DFT results

With PET-OMat-S (machine-learned potential), we obtain for tetragonal RuNi (P4/mmm) (remark: without LO-TO splitting) a top optical phonon of 231 cm⁻¹. With GGA-PBEsol, we obtain for calcite-type GaBO3 (remark: without LO-TO splitting) a top optical phonon of 1232 cm⁻¹. Calculations on trigonal AlBNP (P3m1) (-1% uniaxial strain along [1-100]) with GGA-PBEsol (remark: without LO-TO splitting) yield a top optical phonon of 856 cm⁻¹. With DFT-LDA, we obtain for rhombohedral YNaS2 (R-3m) (on the lattice of NaInS2) (remark: without LO-TO splitting) a top optical phonon of 300 cm⁻¹. When unstrained YNaS2 (R-3m) is measured, the highest zone-centre phonon is 279 cm⁻¹ (powder, Raman). With PET-OMAD-S (machine-learned potential), we obtain for chalcopyrite GaCuSe2 (I-42d) (remark: without LO-TO splitting) a top optical phonon of 239 cm⁻¹. In the lab, it shows a highest zone-centre phonon of 273 cm⁻¹ (chalcopyrite, single crystal, E mode, Raman). Calculations on orthorhombic AgIrMoW (Pmm2) with PET-OMat-S (machine-learned potential) (remark: without LO-TO splitting) yield a top optical phonon of 232 cm⁻¹. With DFT-LDA, we obtain for rocksalt YSe (remark: without LO-TO splitting) a top optical phonon of 220 cm⁻¹. Calculations on D022 Al3V (I4/mmm) with GGA-PBEsol (remark: without LO-TO splitting) yield a top optical phonon of 392 cm⁻¹. Calculations on hexagonal NbLiO2 (P63/mmc) (at 8 GPa) with GGA-PBEsol (remark: without LO-TO splitting) yield a top optical phonon of 733 cm⁻¹. Calculations on cuprostibite (Cu2Sb) with PET-OMAD-S (machine-learned potential) (remark: without LO-TO splitting) yield a top optical phonon of 192 cm⁻¹. With GGA-PBEsol, we obtain for cubic Sn2Pb (Fm-3m) (remark: without LO-TO splitting) a top optical phonon of 95 cm⁻¹. With GFN1-xTB (tight binding), we obtain for omega-phase Ti (remark: without LO-TO splitting) a top optical phonon of 281 cm⁻¹.